Compound, Space group, Case, Theory, Cell volume per atom [A^3/atom], experiment
AgLi2IrH6, P-3m1, -, DFT (r2SCAN), 10.6, -
Rh2ZnAuBi8, I4/mmm, -, DFT-PBEsol, 26.0, -
gallium indium oxide (GaInO3), R3m, -, DFT (LDA), 11.7, GaInO3 (P63/mmc): volume 11.42 Å³/atom (diffraction)
Hf3NiRh2, P4/mmm, -, DFT-PBEsol, 16.4, -
intermetallic MnRh2Ni6, C2/m, -, DFT-PBEsol, 11.3, -
rubidium manganese antimonide (RbMnSb), P4/nmm, -, SCAN, 31.5, volume 31.60 Å³/atom (diffraction)
ordered Cd0.75Zn0.25S0.5Te0.5, P3m1, -, SevenNet-0 (machine-learned potential), 29.5, -
intermetallic Mn3Co2Ni7, Pmmm, at 8 GPa, MEAM (force field), 10.8, -